Formula  Space group  System  experimental value  Method  Electron affinity (EA) [eV]
In3PAs2  Imm2  (100) surface, 6.4 Å film  -  HSE06  4.30
β-Ga2O3  C2/m  (100) surface, 6.1 Å film  electron affinity = 4 eV (single crystal, (100) face, photoemission spectroscopy)  RPBE  4.70